Calculated properties

crystal  symmetry  system  method  remark  E_surf [J/m^2]  observed
corundum-type Ti2O3  R-3c  (0001) surface, 4.7 Å film  MACE-MPA-0 (machine-learned potential)  -  1.2  -
silica(010) surface  Cc, no. 9  13.2 Å thick film  DFT (LDA)  doubtful: it includes the strain energy of another functional's geometry  1.9  SiO2 (phase not stated): mean surface energy 0.307 J/m² (silica)
LaYO3  C2/m  (001) surface, 5.7 Å film  vdW-DF-C09  doubtful: it includes the strain energy of another functional's geometry  1.0  -
TiCo2Hg(110) surface  Fm-3m, no. 225  4.3 Å thick film  DFT-PBE  -  1.4  -
ZrTi2N3(001) surface  Immm, no. 71  13.9 Å thick film  DFT (LDA)  doubtful: it includes the strain energy of another functional's geometry  3.2  -
Au3Cd2(001) surface  C2/m, no. 12  4.7 Å thick film  DFT-PBEsol  -  0.9  -
Fe2Ni(10-10) surface  P-3m1, no. 164  16.8 Å thick film  PW91  doubtful: it includes the strain energy of another functional's geometry  2.4  -
CrMnSe2(10-10) surface  P-3m1, no. 164  9.9 Å thick film  DFT-PBE  not the ground state  0.5  -
Ta  Im-3m  (110) surface, 13.9 Å film  spline MEAM (force field)  -  2.8  Ta (Im-3m): mean surface energy 2.5 J/m² (solid-vapor, at the melting point)
vaesite (nickel disulfide)  -  (110)-oriented surface, 3.9 Å thick film  DFT-PBEsol  -  0.7  -
rutile vanadium dioxide(100) surface  -  11.5 Å thick film  DFT-PBE  -  0.5  -
HfNbCN  R3m  (11-20) surface, 6.3 Å film  rev-vdW-DF2  doubtful: it includes the strain energy of another functional's geometry  3.4  -
ordered Sr0.25Ca0.75O(010) surface  C2/m, no. 12  8.6 Å thick film  DFT-PBEsol  -  1.5  -
CaF2  Pnma  (001) surface, 10.4 Å film  DFT-PBEsol  -  0.5  CaF2 (Fm-3m): surface energy 0.45 J/m² (298 K)
platinum(110) surface  -  20.8 Å thick film  DFT-PBEsol  -  2.3  Pt (Fm-3m): mean surface energy 2.49 J/m² (by extrapolating the liquid's surface tension to 0 K)
chromium(II) fluoride(001) surface  P21/c, no. 14  4.7 Å thick film  DFT-PBE  -  0.8  -
antifluorite diberyllium boride(111) surface  -  7.9 Å thick film  r²SCAN+D3(BJ)  doubtful: it includes the strain energy of another functional's geometry  2.0  -
Cd2ZnTe3(100) surface  I-4m2, no. 119  9.0 Å thick film  revPBE+D3(BJ)  doubtful: it includes the strain energy of another functional's geometry  0.5  -
W3Mo2  Fmmm  (010) surface, 6.7 Å film  DFT-PBEsol  -  3.4  -
AgGaSSe  Cc  (010) surface, 12.3 Å film  PET-MAD-S 1.6 (machine-learned potential)  -  0.4  -
Ni2CuSn(001) surface  Cmcm, no. 63  8.6 Å thick film  MACE-MPA-0 (machine-learned potential)  -  1.2  -
B20 AlPt(001) surface  P213, no. 198  7.3 Å thick film  PET-OMAD-S (machine-learned potential)  -  1.6  -
bcc Fe  Im-3m  (110) surface, 5.9 Å film  DFT-PBE  doubtful: it includes the strain energy of another functional's geometry  2.5  Fe (bcc, Im-3m): mean surface energy 2.1 J/m²
GaAlSb2  P3m1  (11-20) surface, 4.4 Å film  DFT-PBE  -  0.4  -
α-scandium(0001) surface  -  5.1 Å thick film  DFT-PBE  doubtful: it includes the strain energy of another functional's geometry  1.2  -
FeB-type TiSi  Pnma  (100) surface, 6.5 Å film  DFT-PBE  -  2.3  -
CoNi2Si6(001) surface  Immm, no. 71  17.1 Å thick film  DFT-PBE  -  1.3  -
ordered In0.25Ga0.25Al0.5P(010) surface  Cm, no. 8  6.0 Å thick film  PET-MAD-S 1.6 (machine-learned potential)  -  0.9  -
CoCu(100) surface  C2/m, no. 12  16.2 Å thick film  AM05  doubtful: it includes the strain energy of another functional's geometry  2.4  -
Zr2Rh  I4/mcm  (101) surface, 4.2 Å film  r²SCAN+SOC  doubtful: it includes the strain energy of another functional's geometry  1.8  -
rutile HfO2  P42/mnm  (001) surface, 8.0 Å film  MACE-MPA-0 (machine-learned potential)  -  2.0  -
beta-silicon nitride(0001) surface  -  5.8 Å thick film  PBEsol+D3(BJ)  doubtful: it includes the strain energy of another functional's geometry  3.3  Si3N4 (phase not stated): mean surface energy 1.8 J/m² (clean powder)